DFT results

Compound; Symmetry; System; Theory; Remark; Result; observed
orthorhombic InAl2As3; C222; -; PBEsol; -; largest Al–ligand distance in the first coordination shell 2.483 Å; -
monoclinic Bi5Sb3Se12; Pm; -; r2SCAN; -; "a-axis lattice constant 11.62 Å; cell length b 4.089 Å; lattice parameter c 12.39 Å; density 6.648 g/cc; ⟨d_NN⟩ 2.721 Å; β angle of the conventional unit cell 90.12 °"; -
tetragonal ordered InP0.5As0.5; P-4m2; (001) plane strained biaxially by +3%; PET-OMAD-S (machine-learned potential); -; "strain energy per atom 10.78 meV/atom; avg. in-plane stress (+ = tension) 2.042 GPa"; -
WSe2; -; sheet; revPBE; -; mean in-plane stiffness (2D Young's modulus) 111.8 N/m; -
tetragonal PbSn4Te5; I4/mmm; -; PBE; -; atomic volume 34.0 A^3/atom; -
MgTaNbO6; P-421m; -; PBEsol; without LO-TO splitting; top zone-centre optical mode 867 cm-1; -
trigonal Li2MnN2; P-3m1; -1.5% [1-100] uniaxial strain; r2SCAN; without LO-TO splitting; top zone-centre optical mode 697 cm-1; -
cubic LiAg2Al; Fm-3m; -; TPSS; -; density of states within about 0.4 eV of the Fermi energy 0.250 states/eV per atom; -
trigonal MgZn3S2Se2; P3m1; +2% [1-100] uniaxial strain; PBEsol; -; calculated E_g (direct) 1.408 eV; -
MgHg3Zn2S6; P3m1; -1.5% uniaxial strain along [0001]; HSE06@PBE; -; calculated E_g (direct) 1.274 eV; -
BaSi; Cmcm; -; PBEsol; -; lowest ω_opt(Γ) (< 0 if imaginary) 75.43 cm-1; -
orthorhombic Sb2Se3; Pnma; -; r2SCAN+D3(BJ); doubtful: it includes the strain energy of another functional's geometry; formation energy from the elements -0.28 eV/atom; formation enthalpy -128 kJ/mol (at 298.15 K, by direct synthesis calorimetry)
Ca2GdAu14Sb; P3m1; -; PBE+U; -; net magnetic moment μ 0.41 μB per atom; -
cubic K; Fm-3m; -; PBEsol; -; compression modulus 4 GPa; K (Im-3m): bulk modulus 3.1 GPa (isothermal, static compression)
trigonal In6AsSb5; P3m1; -; PBEsol+D3(BJ); -; formation energy from the elements -0.02 eV/atom; -
monoclinic Ta3WSi2; C2; applied [001]–[010] shear of +1.2%; r2SCAN; -; "⟨d_NN⟩ 2.564 Å; shortest bond length from W to its first coordination sphere 2.549 Å; largest W–ligand distance in the first coordination shell 3.309 Å"; -
tetragonal ordered Si0.5Ge0.5O2; P-42_1m; -; AM05; -; hole effective mass m_h* harmonically averaged over directions 1.266 m_0; -
tetragonal Cu2ZnZrS4; I-42m; -; PBEsol; -; formation energy from the elements -0.81 eV/atom; -
tetragonal Sb2O5; I4/mmm; -; PBE; -; atomic volume 18.8 A^3/atom; Sb2O5 (C2/c): volume 11.37 Å³/atom (diffraction)
rhombohedral ordered Ge2.5Si1.5C; R3m; (0001) plane strained biaxially by -1.5%; PBEsol; -; "density of states within about 0.2 eV of the Fermi energy 0.152 states/eV per atom; avg. in-plane stress (+ = tension) -2.557 GPa"; -
orthorhombic VWN2; Pmm2; (001) plane strained biaxially by +1.6%; PBEsol; -; "largest V–ligand distance in the first coordination shell 2.131 Å; (001) out-of-plane strain -0.840 %"; -
rutile-type SiO2; -; -; PBE; doubtful: it includes the strain energy of another functional's geometry; formation energy from the elements -2.52 eV/atom; formation enthalpy -874.4 kJ/mol (stishovite, 298 K)
monoclinic Ni3Al4; C2/m; -; PBEsol; -; atomic volume 14.0 A^3/atom; -
orthorhombic LaYV2O6; Pmn2_1; applied [001]–[100] shear of +1.5%; PBEsol; -; "density of states within about 0.4 eV of the Fermi energy 0.483 states/eV per atom; DOS spin polarization near E_F 94.08 %; largest local magnetic moment (spin contribution) 1.748 μ_B; strain energy per atom 0.590 meV/atom; shear stress τ 1.105 GPa"; -